cubic TiFe5 (space group F-43m), at 5 GPa | CHGNet 0.3.0 (machine-learned potential) | V/N 11.7 Å³/atom
TiTa3C2 (space group P3m1) | SevenNet-0 (machine-learned potential) | V/N 13.8 Å³/atom
tetragonal BiTeO (space group I4/mmm) | HSE06 hybrid DFT (remark: doubtful) | calculated bandgap energy 0.36 eV
tetragonal NbCu2Al3 (space group P4/mmm) | DFT (PBEsol) | enthalpy of formation -0.22 eV per atom
VTaCSe2 (space group P3m1), +1.5% biaxial strain in the (11-20) plane, other dimensions held | HSE06+D3(BJ) | lowest zone-center optical phonon frequency (negative if imaginary) 112.9 cm⁻¹
orthorhombic WTi2VC4 (space group Pmm2) | r²SCAN-L | N(E) within ~0.2 eV of EF 0.853 states/eV per atom
monoclinic La2LuAlO6 (space group P2_1/c) | optB86b-vdW (remark: doubtful: it includes the strain energy of another functional's geometry) | enthalpy of formation -3.63 eV per atom
Nb4Pt (space group R-3m) | r²SCAN+SOC | N(E) within ~0.2 eV of EF 0.997 states/eV per atom
orthorhombic SnSi3CGe3 (space group Amm2) | DFT-LDA | V/N 18.0 Å³/atom
tetragonal MoMn2Pt (space group P4/mmm), on the lattice of CrMn2Pt | TM (remark: doubtful) | N(E) within ~0.2 eV of EF 0.806 states/eV per atom | mean magnitude of the group velocity on the Fermi surface 3.008 10⁵ m/s | spin polarization near the Fermi level -51.80 % | max. atomic spin moment ms 2.473 Bohr magnetons
AgGaSi5 (space group P4/mmm), on the lattice of AgGaAl5 | HISS+SOC | N(E) within ~0.2 eV of EF 0.333 states/eV per atom
rhombohedral SbAlF6 (space group R-3) | SCAN+rVV10 | calculated direct band gap 5.071 eV
orthorhombic SrLaPd6Au4 (space group Immm) | OFR2 (remark: doubtful: the average over energy may be far from the value at the Fermi level itself, and can even change the other way) | N(E) within ~0.4 eV of EF 0.473 states/eV per atom
orthorhombic MgCd2SSe2 (space group Immm) | PET-MAD-S 1.6 (machine-learned potential) | bulk modulus B 70 GPa
Sc2SbSe (space group R-3m) | DFT (PBEsol) | single-crystal elastic constant C13 61.80 GPa | single-crystal elastic constant C33 122.8 GPa | single-crystal elastic constant C44 66.77 GPa | intraband plasma frequency ωp (isotropic average) 4.058 eV | ωp (basal plane) 4.268 eV | free-carrier plasma energy in the c direction 3.603 eV
orthorhombic NaCuSe (space group Cmcm) | PET-MAD-S 1.6 (machine-learned potential) | V/N 21.9 Å³/atom; vs measured: NaCuSe (P4/nmm): volume 19.11 Å³/atom (diffraction)